DFT results

Crystal  Space group  System  Method  Remark  Result  measured
SmRh2Si2  I4/mmm  -  DFT-r2SCAN  -  shear modulus 96 GPa; elastic modulus 239 GPa  -
triclinic Ag₁₅Cd₈Ge₈BCSe₃₁  No. 1  -  HSEsol  -  computed electronic band gap 0.8 eV  -
monoclinic Te₄S₂O₁₃  No. 6  -  DFT-HSE06  -  computed electronic band gap 4.3 eV  -
trirutile LiTaWO₆  -  -  DFT-r2SCAN  -  self-trapping energy of the hole polaron 0.32 eV; hole polaron level above the VBM 1.37 eV  -
tetragonal RbPt₈Si₈  No. 89  -  DFT-r2SCAN  -  atomic volume 19 Å³/atom  -
tetragonal KBaScPoO₆  No. 129  -  DFT-r2SCAN  -  ρ 6.13 g cm⁻³; energy relative to competing phases -60 meV atom⁻¹; cohesive energy per atom 4.90 eV atom⁻¹  -
CaCu5-type YCu5  P6/mmm  (10-10) surface  DFT-r2SCAN  -  specific surface energy 1.5 J m-2  -
α-MgSO₄  -  -  DFT-r2SCAN  -  bulk modulus 77 GPa  bulk modulus = 64.11 GPa (neutron powder diffraction to 6.4 GPa at room temperature)
Pt2Mo-type VNi₂  -  -  DFT-r2SCAN  -  ρ 8.40 g cm⁻³; energy relative to competing phases -11 meV atom⁻¹; cohesive energy per atom 4.86 eV atom⁻¹; total density of states (TDOS) at EF 0.82 per eV per atom  -
rhombohedral As₂O₃  No. 167  -  DFT-r2SCAN  -  atomic volume 18 Å³/atom  As2O3 (P21/c): volume = 16.56 Å³/atom (diffraction)
cubic Ti₄Os₇IrSi₄  No. 215  H interstitial  DFT-r2SCAN  -  E_bind (single H interstitial) -1.18 eV; volume occupied by a single inserted H atom 4.9 Å^3; M_tot(host cell + one H atom) − M_tot(host cell) -1.19 μB  -
monoclinic Ca₇AgMg₁₆F₄₈  No. 12  -  r2SCAN0  the magnetic order is undecided  site magnetic moment (max.) 0.70 μB; magnetisation μ0M 0.01 T  -
In2TiO5  Cmcm  -  DFT-HSE06  -  computed smallest direct gap 4.52 eV; bandgap calculated with spin–orbit coupling (SOC) 4.20 eV; ρ 5.60 g cm⁻³; energy relative to competing phases 56 meV atom⁻¹  In2TiO5 (Pnma): density = 6280 kg/m³, or 6.28 g/cm³
monoclinic Si₆C₆H₇  No. 8  -  evGW0 from r2SCAN  -  Eg^dir (evGW₀) 4.28 eV  -
triclinic Mg₆VMn₃Fe₅H₃₀  No. 1  -  DFT-HSE06  -  computed smallest direct gap 2.36 eV  -
monoclinic Zr(TeO₃)₂  No. 14  -  DFT-r2SCAN  -  electronic contribution to the dielectric constant from r2SCAN 4.38  -